DFT results

compound  space group  measured  theory  remark  result
Ba2TiSe4  P21/m  -  G0W0 with the Bethe-Salpeter equation (from r2SCAN)  -  computed optical gap E_opt from G_0W_0 plus the Bethe-Salpeter equation 2.70 eV; lowest G₀W₀-BSE excitation energy at Q = 0 2.70 eV; computed binding energy of the exciton associated with the optical gap 0.48 eV
β-AlAgO2  -  band gap = 2.95 eV (powder)  G0W0 with the Bethe-Salpeter equation (from r2SCAN)  estimated for the indirect exciton, with the direct one at 2.76 eV  computed optical gap E_opt from G_0W_0 plus the Bethe-Salpeter equation 2.49 eV